C3H7N2O4PS (P21/c): theory against experiment

Volume
- measured: 11.09 Å³/atom (120 K, diffraction)
- calculated, r2SCAN+rVV10: 10.54 Å³/atom